Simulation summary

Crystal; Space group; Case; Method; Result; measured
tetragonal CuCoLa2Sb4; #115; -; LDA; "density of states within about 0.2 eV of the Fermi level 0.719 states/eV per atom; spin polarisation near the Fermi level -26.24 %; largest spin moment on one atom 0.543 μB"; -
orthorhombic Al2GaP3; #21; -; LDA; calculated band gap 1.47 eV; -
α-cristobalite germanium(IV) oxide; #92; -2.4% biaxial strain in the (001) plane, other dimensions held; HSE06; calculated smallest direct gap 4.978 eV; unstrained GeO2 (rutile, P42/mnm): band gap = 4.68 eV (10 K, optical absorption)
trigonal CrAgTe2; #164; -; vdW-DF-cx; calculated band gap 0.00 eV; -
trigonal GaScN2; #156; at 3 GPa; PBE; volume 12.9 Å³ per atom; -
orthorhombic SnTi2Ba3O9; #38; +0.8% uniaxial strain along [001]; PBE; "lattice constant a 4.070 Å; lattice constant b 17.30 Å; lattice constant c 5.815 Å; density 6.249 g/cm³; mean distance to the nearest neighbour 2.148 Å; shortest distance from Ti to its first shell of neighbours 1.918 Å"; -
cubic perovskite caesium calcium fluoride; #221; -; PBE; "lowest optical phonon at the zone centre (negative if imaginary) 81.28 cm⁻¹; mean electronic relative permittivity 2.313; long-wavelength refractive index (mean over directions) 1.521; birefringence (extraordinary less ordinary index) 0.000"; -
rhombohedral CdHgSr4Ge2; #166; -1% biaxial strain in the (11-20) plane; PBEsol; volume 28.4 Å³ per atom; -